Calculated properties

GaLiSTe (R3m, no. 160); revPBE+D3(BJ); calculated smallest direct gap: 1.615 eV
rock-salt rubidium hydride; HSE; calculated band gap: 3.9 eV; vs lab value: band gap = 4.91 eV (powder, optical transmission)
Al2LaO6Y (Imm2, no. 44), under biaxial strain of +1% in the (001) plane; DFT-LDA; calculated band gap: 4.1 eV
Ba3Bi3Ca2 (P-4m2, no. 115); MACE-MPA-0 (machine-learned potential) (remark: without LO-TO splitting); top optical phonon: 142 cm-1
CsCl-type ruthenium monoaluminide; GGA-PBEsol; elastic constant C44: 137.1 GPa; Poisson's ratio (Hill average): 0.278; longitudinal speed of sound in a polycrystal: 6.822 km/s; transverse speed of sound in a polycrystal: 3.786 km/s; elastic Debye temperature: 531.5 K; vs lab value: Poisson's ratio = 0.28 (polycrystal, experimental column of Table 8)
TaRuCoAl (P4mm), at 2 GPa; DFT-LDA; density of states within about 0.2 eV of the Fermi level: 0.570 states/eV per atom; mean Fermi velocity: 3.359 10⁵ m/s
B2Ni13Y3 (P6/mmm, no. 191); GGA-PBEsol; lattice constant a: 4.875 Å; lattice constant c: 10.78 Å; density: 7.869 g/cm³; mean distance to the nearest neighbour: 2.302 Å; shortest distance from B to its first shell of neighbours: 2.022 Å; longest distance from B to its first shell of neighbours: 2.022 Å; vs lab value: a = 4.959, c = 10.919 Å (233 K, neutron powder diffraction)
HgAlO2 (R-3m); GGA-PBEsol; energy of formation: -1.9 eV/atom
BaGaLiP2 (I-4m2, no. 119); PET-OMat-S (machine-learned potential); volume: 22 Å³/atom
AlGa2LuO6 (R3, no. 146), -2% [0001] uniaxial strain; GGA-PBE; calculated smallest direct gap: 3.350 eV
WC-type niobium(III) nitride, +0.5% [0001] uniaxial strain; DFT-LDA; lowest optical phonon at the zone centre (negative if imaginary): 531.1 cm⁻¹
ZrTaSi4 (C2/m); SevenNet-0 (machine-learned potential); bulk modulus: 148 GPa
Er5NiPb3 (P6_3/mcm, no. 193); GGA-PBE; volume: 26 Å³/atom
Si11Sn (R3, no. 146); DFT-LDA; volume: 21 Å³/atom
B2NSb (P3m1, no. 156); GGA-PBE; volume: 12 Å³/atom
Ba2LaNbS6 (C2/m, no. 12), +1.6% biaxial strain parallel to (001), zero out-of-plane strain; WC; calculated smallest direct gap: 0.624 eV
CsCl-type MgPd, +1% [001] uniaxial strain; r²SCAN (remark: without LO-TO splitting); top optical phonon: 247 cm-1
Al2Ru (I4/mmm, no. 139), -1% [100] uniaxial strain; SevenNet-0 (machine-learned potential) (remark: without LO-TO splitting); top optical phonon: 344 cm-1
HfMoN2 (P-6, no. 174); GGA-PBE; energy of formation: -1.1 eV/atom
C15 ZrCo2 (Fd-3m), no spin; PW91 (remark: doubtful: it includes the strain energy of another functional's geometry); energy relative to the ferromagnetic start: 0.04 meV per Co atom
Ca4O5Zn (I4/m, no. 87); MACE-MPA-0 (machine-learned potential); shear modulus (Hill average): 62.85 GPa; Young's modulus (Hill average): 158.1 GPa; elastic constant C11: 188.8 GPa; elastic constant C12: 80.74 GPa; elastic constant C13: 63.42 GPa; elastic constant C33: 188.8 GPa
NaBa4Sb3O (I4/mcm); MACE-MPA-0+D3(BJ) (machine-learned potential); elastic constant C44: 21.21 GPa; Poisson's ratio (Hill average): 0.246; longitudinal speed of sound in a polycrystal: 3.189 km/s; transverse speed of sound in a polycrystal: 1.851 km/s; elastic Debye temperature: 189.9 K
HfNi2O6Ti (R3, no. 146); RPBE; net moment: 0.4 μB/atom
Zn3Zr (Pm-3m, no. 221); PET-OMat-S (machine-learned potential); bulk modulus: 92 GPa